r²SCAN run on InSeTeTl (Cm, No. 8) finished: electronic permittivity by r2SCAN = 9.04
r2SCAN+rVV10 run on CCaLa3 (R-3m, No. 166) finished: volume = 32.2 Å³/atom
r²SCAN run on BiLiSr (F-43m, No. 216) finished: volume = 35.6 Å³/atom
r²SCAN run on B5BeGdTa2 (P63/mmc, No. 194) (remark: the magnetic order is undecided) finished: net magnetic moment = 0.00 μB/atom
HSE run on FHoSe (Pnma, No. 62) (remark: 4f levels left out) finished: theoretical least direct gap = 4.20 eV
r²SCAN run on Mn3Ru (P4/mmm) finished: volume = 13.9 Å³/atom
r2SCAN+U run on Cr2F6Li (P42nm, No. 102) finished: theoretical least direct gap = 0.63 eV
GGA-PBE run on InTe2Y (R-3m, No. 166) finished: net magnetic moment = 0.00 μB/atom
r²SCAN run on AgRb2Sb (Cmcm, No. 63) finished: volume = 38.1 Å³/atom
r²SCAN run on Co2InLuO6 (Pmc21, No. 26) finished: bulk modulus = 226 GPa
r2SCAN+U run on Cl4CoNi (P2/m, No. 10) finished: volume = 19.9 Å³/atom
GGA-PBE run on HfLi2MgO4 (I-4m2, No. 119) finished: volume = 10.1 Å³/atom
HSE run on Cs2O (dicesium oxide) (Pnma, No. 62) finished: theoretical least direct gap = 2.06 eV; vs lab value: Cs2O (R-3m): smallest direct gap 2.2 eV (powder, 4.2 K, optical absorption)
r²SCAN run on Ag4O9Y4 (R3m, No. 160) finished: volume = 15.4 Å³/atom
r2SCAN+rVV10 run on BrGa3I2Te3 (P31m, No. 157) finished: theoretical band gap = 1.61 eV
r²SCAN run on IrP2 (iridium diphosphide) (P21/c, No. 14) finished: density = 9.22 g/cm³, energy above competing phases = -137 meV/atom, cohesive energy = 5.46 eV/atom; vs lab value: density 9.33 g/cm³ (arsenopyrite, 298 K)
GGA-PBE run on CuF6Sc (P21/c, No. 14) finished: formation energy = -2.62 eV/atom
r²SCAN run on Mn3SiU2 (P63/mmc, No. 194), nonmagnetic calculation finished: formation energy = -0.03 eV/atom
r²SCAN run on LiGa2F7 (C222) finished: volume = 12.1 Å³/atom
r2SCAN+U+rVV10 run on Br6CaFe2 (Pnnm, No. 58) finished: volume = 26.9 Å³/atom
r2SCAN+U+rVV10 run on CoO (cobaltous oxide) (P4/nmm, No. 129) finished: largest atomic moment = 2.50 μB, magnetisation = 0.00 T, lead of parallel spins over the best other order = -73.3 meV per magnetic atom; vs lab value: CoO (Fm-3m): ordered moment 3.8 μB (for Co, bulk)
r2SCAN+rVV10 run on Cl2I4PtRb2 (I4/mmm, No. 139) finished: density = 4.97 g/cm³, energy above competing phases = 23 meV/atom, cohesive energy = 2.90 eV/atom
r²SCAN run on BiK2O6Ru (R-3, No. 148) finished: volume = 15.7 Å³/atom
r2SCAN+rVV10 run on C16Cl6PdRb4 (Cm, No. 8) finished: density = 2.88 g/cm³, cohesive energy = 5.89 eV/atom, states at Fermi level = 0.003 per eV per atom
GGA-PBE run on GdInRh (P-62m, No. 189) finished: volume = 21.9 Å³/atom; vs lab value: volume 21.29 Å³/atom (diffraction)
r²SCAN run on Co7Fe5Si8 (P-1, No. 2) finished: formation energy = -0.36 eV/atom
r2SCAN+U run on F5GaNi2O (I41md, No. 109) finished: formation energy = -2.32 eV/atom
HSE run on CsF3Nb (Pm-3m, No. 221) finished: theoretical least direct gap = 2.91 eV
r²SCAN run on IrK2LaO6 (Fm-3m, No. 225) finished: formation energy = -1.83 eV/atom
PBEsol with Hubbard-I 4f levels run on SrEuSe2 (I41/amd) finished: theoretical gap in the Hubbard-I limit, where it is zero or a 4f level sets it = 1.9 eV
r²SCAN run on Ba2O6SbTl (C2/m, No. 12) finished: density = 7.74 g/cm³, energy above competing phases = -61 meV/atom, cohesive energy = 4.69 eV/atom
r²SCAN run on Pt3Sn4Zn3 (Im-3m, No. 229) finished: formation energy = -0.37 eV/atom